First-principles data

Crystal & Symmetry & System & measured & Method & Result \\
\hline
yttrium silver fluoride (YAgF$_4$) & No. 123 & - & - & HSE06 & D$_{calc}$ 5.211 g cm⁻³; mean nearest-neighbor separation 2.334 angstrom; length of lattice vector a 3.827 angstrom; lattice parameter c 5.933 angstrom; average Y-site bond length (8 nearest neighbors) 2.287 angstrom \\
In$_6$PSb$_5$ & No. 21 & shear strain of +2.25% between the [100] and [010] directions & - & r2SCAN & E(ε) − E(0) 1.637 meV atom⁻¹; shear stress σ$_s$ 0.693 GPa \\
hcp Ag & No. 194 & - & volume 17.81 Å³/atom (diffraction) & r2SCAN+SOC & mean atomic volume 17.3 Å³/atom \\
Ta$_2$MoSe$_4$Te$_2$ & No. 156 & uniaxial strain ∥ [11$\bar{2}$0]: -3.6% & - & HSE06 & calculated bandgap energy 0.00 eV \\
MgTiO3 & Cmcm & - & - & r2SCAN & minimum optical phonon frequency ω$_{min}$ at the Γ point (imaginary modes negative) -87.76 1/cm \\
CaMnSn & P4/nmm & - & - & PBEsol & maximum local spin moment 3.599 Bohr magnetons \\
zirconium tantalum tin sulfide (ZrTaSnS$_6$) & No. 156 & - & - & SOGGA & density of states within about 0.2 eV of the Fermi energy 0.284 states/eV per atom \\
scandium iodide (ScI$_3$) & No. 148 & -1.5% isotropic strain within the (0001) plane & - & r2SCAN+D3(BJ) & E(ε) − E(0) 2.476 meV atom⁻¹; ⟨σ$_∥$⟩ (tension positive) -0.712 GPa \\
Nb4PdAg & Cmmm & on the lattice of Zr4PdAg & - & HSE06 & minimum optical phonon frequency ω$_{min}$ at the Γ point (imaginary modes negative) -261.8 1/cm \\
GeAs$_2$Te$_4$ & No. 166 & - & - & r2SCAN+rVV10+SOC & calculated bandgap energy 0.20 eV \\
ordered SrSe$_{0.5}$S$_{0.5}$ & No. 123 & - & - & HSEsol & calculated bandgap energy 3.14 eV \\
Y-Cu-Ga compound YCu$_2$Ga$_3$ & No. 191 & - & - & PBEsol & bulk modulus K 105 GPa \\
LaCuIn3 & I4mm & - & - & HSE06 & calculated bandgap energy 0.00 eV \\
rutile-type ZrO$_2$ & - & +2% isotropic strain within the (001) plane & unstrained ZrO2 (phase not stated): band gap 6.0 eV (298 K) & HSE12s & calculated bandgap energy 5.39 eV \\
Zr2Pt2GaBi & I-42d & - & - & r2SCAN & D$_{calc}$ 11.04 g cm⁻³; mean nearest-neighbor separation 2.685 angstrom; length of lattice vector a 6.359 angstrom; lattice parameter c 12.67 angstrom; average Bi-site bond length (4 nearest neighbors) 2.809 angstrom \\
ordered TiIn$_{0.5}$Al$_{1.5}$ & No. 65 & - & - & PBEsol & ΔH$_f$ -0.33 eV/atom \\